First-principles data

1. SnS (tin monosulfide) (No. 225), using the GeS cell parameters: DFT-PBEsol calculated band gap 0.00 eV [expt.: unstrained SnS (alpha-SnS, orthorhombic Pnma): band gap = 1.05 eV]
2. BaAl2HfO6 (P4/mmm): GW (G0W0 from r2SCAN) calculated band gap 3.61 eV
3. W2V2S5Te3 (No. 6), -0.75% isotropic strain within the (100) plane: OFR2 calculated band gap 0.00 eV
4. HfWNbC3 (No. 156), using the TiWNbC3 cell parameters: HSE12s calculated band gap 0.00 eV